DFT results

LiSbWO₆ (Imma, orthorhombic) / DFT-PBEsol / calculated E_g^dir 3.072 eV
C (Fd3̄m, cubic) / GFN1-xTB (tight binding) / calculated E_g^dir 6.040 eV; vs experiment: smallest direct gap = 7.0 eV (diamond, approximate, optical spectrum threshold)
GeTiO₃ (P4mm, tetragonal) / mBJ / calculated E_g^dir 3.146 eV
InGa3O6 (Pc) / DFT (LDA) / calculated E_g^dir 1.950 eV; vs experiment: In0.5Ga1.5O3 (alloy, monoclinic beta-Ga2O3 type (dominant), C2/m): band gap = 4.55 eV (film)